DFT results

formula & space group & case & method & remark & result & experiment \\
\hline
Zn$_2$CaO$_3$ & P3m1 & - & SevenNet-0 (machine-learned potential) & - & lowest optical phonon at the zone centre (negative if imaginary) 24.08 cm⁻¹ & - \\
Cr$_2$NbSi$_6$ & C222 & - & MACE-MPA-0 (machine-learned potential) & - & bulk modulus 209 GPa & - \\
Na2ClF & P4/mmm & - & GGA-PBE & - & elastic constant C33 63.02 GPa; elastic constant C44 14.83 GPa; Poisson's ratio (Hill average) 0.244; longitudinal speed of sound in a polycrystal 4.910 km/s; transverse speed of sound in a polycrystal 2.857 km/s; elastic Debye temperature 355.3 K & - \\
CuSe & Fm-3m & - & PW91 & doubtful: it includes the strain energy of another functional's geometry & energy relative to the P63/mmc structure 70.99 meV/atom & - \\
Sb4S2TeSeI4 & Pm & +2.4% shear strain between [010] and [100] & PBE+D3(BJ) & - & electron effective mass 0.31 electron masses & - \\
SnCd$_2$Pb$_2$Te$_5$ & R3m & +0.75% biaxial strain in the (0001) plane & r²SCAN & - & volume 31.8 Å³ per atom & - \\
AlGa$_3$In$_2$P$_6$ & Cm & - & GFN1-xTB (tight binding) & - & volume 23.2 Å³ per atom & - \\
WS$_3$ & P4/nmm & at 2 GPa & SevenNet-l3i5+D3(BJ) (machine-learned potential) & doubtful: it relaxed to a cell whose proportions differ from the given one's by over 8% & volume 27.2 Å³ per atom & - \\
33R-SiC & - & - & r²SCAN & - & formation energy -0.36 eV per atom & SiC (cubic, beta, F-43m): formation enthalpy = -65.3 kJ/mol (298.15 K) \\
BaYPI$_2$ & P$\bar{6}$m2 & at 6 GPa & rVV10 & doubtful: the gap is so narrow that the bands may be inverted & hole mass (harmonic mean over directions) 0.128 m_e & - \\
Fe$_3$Mo$_3$Ge$_2$ & Pmmm & -4.5% uniaxial strain along [100] & GGA-PBE & - & longest distance from Mo to its first shell of neighbours 2.976 Å; mean transverse strain 1.920 % & - \\
Al$_5$Co$_2$ & P6$_3$/mmc & - & MEAM (force field) & - & volume 14.2 Å³ per atom & volume = 13.67 Å³/atom (diffraction) \\
AlFeMnSb & P2$_1$ & +3% uniaxial strain along [001], other dimensions held & SevenNet-0 (machine-learned potential) & - & energy relative to the unstrained cell 5.399 meV/atom; uniaxial stress, positive in tension 3.976 GPa & - \\
PbSnO2 & P4mm & - & optB88-vdW & - & lowest optical phonon at the zone centre (negative if imaginary) 93.16 cm⁻¹ & - \\
CuThNaS$_3$ & Cmcm & - & SevenNet-0 (machine-learned potential) & - & bulk modulus 35 GPa & - \\
Bi$_3$SbTe$_6$ & R3m & -1% biaxial strain in the (001) plane & GFN1-xTB (tight binding) & - & volume 30.0 Å³ per atom & - \\
GeSi$_2$N$_4$ & Pm & +3% biaxial strain in the (001) plane & GGA-PBEsol & - & calculated band gap 2.91 eV & - \\
hexagonal Laves phase Cr$_2$Nb & - & - & SevenNet-0 (machine-learned potential) & - & volume 14.1 Å³ per atom & Cr2Nb (Fd-3m): volume = 14.13 Å³/atom (diffraction) \\
ZnCdSeTe & R3m & - & SevenNet-0 (machine-learned potential) & without LO-TO splitting & highest zone-center phonon 180 cm⁻¹ & - \\
high quartz (SiO$_2$) & - & -1% uniaxial strain along [0001] & r²SCAN & - & electron effective mass 0.52 electron masses & SiO2 (amorphous): electron mass = 0.5 m_e (film, tunnelling effective mass, thermally grown thin oxide, Fowler-Nordheim tunnelling) \\
YBiGaN₃ & P3m1 & - & PET-OMAD-S (machine-learned potential) & - & formation energy -0.37 eV per atom & - \\
InGaNAs & P3m1 & +0.8% biaxial strain in the (0001) plane & GGA-PBEsol & - & volume 18.8 Å³ per atom & - \\
wurtzite AlN & P63mc & at 6 GPa & GGA-PBE & - & static dielectric constant 8.5 & AlN (hexagonal, P63mc) at ambient pressure: static permittivity = 8.5 \\
AlSbTe$_3$ & R3m & - & PBE+D3(BJ) & doubtful & density of states within about 0.2 eV of the Fermi level 0.092 states/eV per atom & - \\
TaTi3Si4 & Pmmm & +1.5% uniaxial strain along [100] & PET-OMat-S (machine-learned potential) & - & volume 15.1 Å³ per atom & - \\
In$_2$Cu$_9$Au & Cmmm & at 6 GPa & DFT-LDA & - & density of states within about 0.4 eV of the Fermi level 0.304 states/eV per atom & - \\
In$_2$B$_2$AlP$_5$ & Cm & - & GGA-PBEsol & - & mean distance from the B site to its 4 nearest neighbours 2.042 Å & - \\
PtPdNi2Si4 & Pm & - & GGA-PBE & - & volume 13.8 Å³ per atom & - \\
Ni$_4$PtFeMn$_2$ & Pmm2 & +3% biaxial strain in the (010) plane & GGA-PBE & - & density of states within about 0.2 eV of the Fermi level 1.080 states/eV per atom; spin polarisation near the Fermi level 10.65 %; largest spin moment on one atom 3.563 μB & - \\
Sc$_2$MgC$_2$ & P$\bar{6}$m2 & -1% biaxial strain in the (0001) plane & GGA-PBE & without LO-TO splitting & highest zone-center phonon 600 cm⁻¹ & - \\
Sc$_4$YN$_5$ & I4/m & -2% biaxial strain in the (110) plane & PET-MAD-S 1.6 (machine-learned potential) & - & volume 11.6 Å³ per atom & - \\
SnHf$_2$GeO$_8$ & Immm & - & HSE06@PBE & - & calculated band gap 3.81 eV & - \\